Computed values

When Si2GeO6 (No. 5) is calculated with MACE-MPA-0 (machine-learned potential), the volume is 13.6 Å³/atom.
We ran rev-vdW-DF2 on h-BN (P63/mmc) (+3% uniaxial strain along [1-100]) and found that its volume is 9.2 Å³/atom. In experiments on unstrained BN (P63/mmc), the volume is 9.04 Å³/atom (diffraction).
We ran SevenNet-l3i5 (machine-learned potential) on ZnSnO3 (zinc metastannate) (No. 12) and found that its volume is 14.3 Å³/atom.
When AuInSn (No. 38) (+2% uniaxial strain along [001]) is calculated with r2SCAN meta-GGA, the volume is 24.6 Å³/atom.